Simulation summary

Experimentally, VSi2 (P6422) has a bulk modulus of 167.2 GPa (single crystal, Hill average of measured single-crystal elastic constants). Within a learned potential, Reuss's bound at 300 K, on a structure that the potential relaxed and DFT didn't, C40 VSi2 in P6422 is found to have a bulk modulus in the Reuss approximation at 300 K computed with a machine-learned force field of 170.2 GPa.